Computed values

At the r2SCAN+rVV10 level, Pd8AuSn2 in Immm shows a density of states within about 0.4 eV of the Fermi level of 0.395 states/eV per atom.
At the DFT (LDA) level, an Al dopant on a Zn site (Al_Zn) in Mg4Zn3O7 in R3 (1/6 substitution) shows a calculated widest gap near the Fermi level of 2.628 eV and a calculated gap between filled and empty levels of 0.000 eV.
At the DFT-r2SCAN level, Cu2C3S3 in P-1 shows a lattice constant a of 3.887 Å, a lattice constant b of 8.230 Å and a lattice constant c of 8.318 Å.
At the rSCAN level, Ti3SnO in Cmcm shows a density of states within about 0.4 eV of the Fermi level of 0.754 states/eV per atom.
At the HISS level, Au2AgAl in P4/mmm shows a density of states within about 0.2 eV of the Fermi level of 0.195 states/eV per atom.
At the HISS level, the (11-20) surface of Mg2YPd4Al in R-3m (6.8 Å thick) shows a density of states within about 0.2 eV of the Fermi level of 0.346 states/eV per atom.
At the N12 level, Cu4CrFeSn2S8 in I-4m2 shows a density of states within about 0.4 eV of the Fermi level of 0.392 states/eV per atom, a spin polarisation near the Fermi level of 10.43 % and a largest spin moment on one atom of 3.272 μB.
According to DFT-PBEsol, GaAl2PAs2 in C2/m has a density of states within about 0.4 eV of the Fermi level of 0.393 states/eV per atom.
At the rSCAN level, Re substituting for Sc in 2H-ScCuO2 in P63/mmc (25% Re) shows a calculated widest gap near the Fermi level of 0.512 eV and a calculated gap between filled and empty levels of 0.000 eV. When undoped ScCuO2 (3-layer polytype, R-3m) is measured, the optical gap is 3.88 eV (powder, UV-vis absorption spectra).
According to DFT-PBEsol, Mn4Co8Zn3In in Pm-3m has a formation energy of 0.03 eV per atom.
According to DFT-PBEsol, SrMg2Zn2 in I4/mmm (remark: without LO-TO splitting) has a highest zone-center phonon of 243 cm⁻¹.
According to DFT-HSE06, a neutral Te vacancy defect (Vac_Te) (site 4 of 5) in ordered Mg0.2Hg0.8Te in R3m (40-atom supercell) has a calculated widest gap near the Fermi level of 0.702 eV and a calculated gap between filled and empty levels of 0.702 eV.
According to DFT-r2SCAN, Ru2Co in P-3m1 (remark: doubtful) has a volume of 12.9 Å³ per atom.
According to DFT-HSE06, the (11-20) surface of ordered Rb0.5K2.5P in P3m1 (8.5 Å thick) has a calculated smallest direct gap of 0.250 eV.
According to HSE12, a (100) film of Cs2MoOF5 (roughly 10 Å in thickness, a {110} face of the cubic parent, outermost fluorine substituted with bromine) has a largest spin moment on one atom of 0.557 μB.
According to rVV10, Mo3ZrS6Te2 in Imm2 has a density of states within about 0.4 eV of the Fermi level of 0.481 states/eV per atom.
At the DFT-r2SCAN level, CrRhNi6 in P-6m2 shows a density of states within about 0.4 eV of the Fermi level of 1.193 states/eV per atom, a spin polarisation near the Fermi level of -17.31 % and a largest spin moment on one atom of 2.863 μB.
At the optB88-vdW level, LaRhP in I4_1md shows a density of states within about 0.2 eV of the Fermi level of 0.568 states/eV per atom.
According to mBEEF, a Cl dopant on a Se site (Cl_Se) (site 4 of 4) in HfZr2TaSe8 in C2/m (1/16 substitution) (remark: doubtful: it includes the strain energy of another functional's geometry) has a substitution energy of -0.64 eV.
At the optB86b-vdW level, a Sb dopant on a Te site (Sb_Te) (site 1 of 5) in Pb7HgTe8 in Pmmm (1/16 substitution) (remark: doubtful: it includes the strain energy of another functional's geometry) shows a substitution energy of 1.26 eV.
At the DFT-r2SCAN level, a neutral H interstitial in Mo3VS6Se2 in P-6m2 (36-atom cell, from the pure elements) (remark: doubtful: it includes the strain energy of another functional's geometry) shows a formation energy of 0.02 eV.
According to DFT (LDA), La3Cu2Al3 in P2_1/m has a density of states within about 0.4 eV of the Fermi level of 0.769 states/eV per atom.
At the r2SCAN+rVV10 level, an Au dopant on a Ni site (Au_Ni) in HfPt2Ni in P4/mmm (25% Au substitution) shows a density of states within about 0.4 eV of the Fermi level of 0.459 states/eV per atom.
At the DFT-PBEsol level, the (100) surface of Ti3GaAl2 in C2/m (12.6 Å thick) shows a density of states within about 0.2 eV of the Fermi level of 1.088 states/eV per atom.
According to r2SCAN+D3(BJ), 2Ha-tantalum diselenide has a density of states within about 0.4 eV of the Fermi level of 0.630 states/eV per atom.
According to DFT-HSE06, the (001) surface of Ca2BiF in P4/nmm (8.8 Å film) has an ionization energy of 3.39 eV.
According to MACE-MPA-0 (machine-learned potential), CoPt2Ni in R-3m has a bulk modulus of 227 GPa.
At the r2SCAN+SOC level, Ti12PtIn3 in P4/mmm shows a density of states within about 0.4 eV of the Fermi level of 1.281 states/eV per atom.
At the DFT-PBEsol level, a neutral Hf vacancy in MnHfAs2 in P-3m1 (32-atom cell) shows a density of states within about 0.4 eV of the Fermi level of 0.539 states/eV per atom, a spin polarisation near the Fermi level of -1.66 %, a net spin moment of the cell of 26.19 μB and a largest spin moment on one atom of 3.292 μB.
At the DFT (LDA) level, WIr2Pd in P-6m2 (biaxially strained by +0.75% in the (0001) plane) shows a density of states within about 0.4 eV of the Fermi level of 0.764 states/eV per atom.
According to r2SCAN+SOC, the (110) surface of ZrTi2V2N5 in I4/mmm (8.5 Å thick) (remark: doubtful: it includes the strain energy of another functional's geometry) has a surface energy of 1.21 J/m².
According to DFT (LDA), the (100) surface of Pd5Au4Ag2 in P-1 (14.3 Å thick) (remark: doubtful: it includes the strain energy of another functional's geometry) has a surface energy of 2.13 J/m².